Simulation summary

Q: What does SevenNet-l3i5 (machine-learned potential) give for MgZn3CdO5 (Cm)?
A: The volume is 13.2 Å³/atom.

Task: estimate the DFT-LDA result for LaY3Se4 (Pm-3m).
Answer: lattice constant a 5.744 Å, density 6.323 g/cm³, mean distance to the nearest neighbour 2.872 Å and mean distance from Y to its 6 nearest neighbours 2.872 Å

Q: What does DFT-LDA give for Al1 As1 Ga1 Sb1 (Pm)?
A: The computed band gap is 0.22 eV.

In the lab, Ba1 O4 Sr1 Ti1 (phase not stated) shows a formation enthalpy of -2276.1 kJ/mol.
Q: What does revPBE give for Ba1 O4 Sr1 Ti1 (I4mm) (remark: doubtful: it includes the strain energy of another functional's geometry)?
A: The energy of formation is -2.78 eV/atom.

Q: What does DFT (PBEsol) give for K2RhF6 (P-3m1)?
A: The net moment is 0.11 μB/atom.

In experiments on CdSO4 (Pmn21), a = 6.558, b = 4.698, c = 4.719 Å (diffraction, on the paper's own axes).
Q: What does DFT (PBE) give for α-CdSO4 (Pmn21)?
A: The lattice constant a is 6.589 Å, the lattice constant b is 4.857 Å and the lattice constant c is 4.887 Å.

Task: estimate the DFT-LDA result for an Al1 As3 Ga1 In1(11-20) slab (P3m1) (film thickness 8.3 Å) (remark: doubtful: it includes the strain energy of another functional's geometry).
Answer: surface energy 0.74 J/m2

Task: estimate the DFT (PBEsol) result for Hf1 O8 Ti1 Zr2 (Amm2).
Answer: highest zone-centre vibration of the computed cell 707.9 cm⁻¹